Simulation summary

Ag3RuY4 (space group P4/mmm, no. 123); LDA; volume per atom: 21.1 A^3/atom
Hf4C3O (space group Cmmm, no. 65); HSE06; volume per atom: 12.3 A^3/atom
InPtPdTi (space group F-43m, no. 216); PET-OMat-S (machine-learned potential); volume per atom: 16.9 A^3/atom
beta-cristobalite silicon(IV) oxide (space group I-42d, no. 122); non-SCC DFTB (tight binding); volume per atom: 14.1 A^3/atom; vs measured: SiO2 (P3121): volume 12.62 Å³/atom (diffraction)
PbSi5 (space group C2/m, no. 12); HSE06; volume per atom: 22.8 A^3/atom
AgPd2Sc (space group P4/mmm, no. 123); TM; volume per atom: 16.1 A^3/atom
LaPt3 (space group Pm-3m); r²SCAN; volume per atom: 18.7 A^3/atom; vs measured: volume 16.91 Å³/atom (diffraction)
TlSbF4 (space group C2, no. 5); SevenNet-l3i5 (machine-learned potential) (remark: doubtful: it relaxed to a cell whose proportions differ from the given one's by over 8%); volume per atom: 22.0 A^3/atom; vs measured: TlSbF4 (P21/c): volume 18.04 Å³/atom (diffraction)
ZnCuAgSc (space group F-43m, no. 216); rMS-RPBEl; volume per atom: 16.3 A^3/atom
InAuCu2 (space group P4/mmm, no. 123); LDA; volume per atom: 14.6 A^3/atom
SnAuBa (space group P6_3/mmc, no. 194); MACE-MPA-0 (machine-learned potential); volume per atom: 32.8 A^3/atom
RuInCsH6 (space group P312, no. 149); PBEsol; volume per atom: 14.2 A^3/atom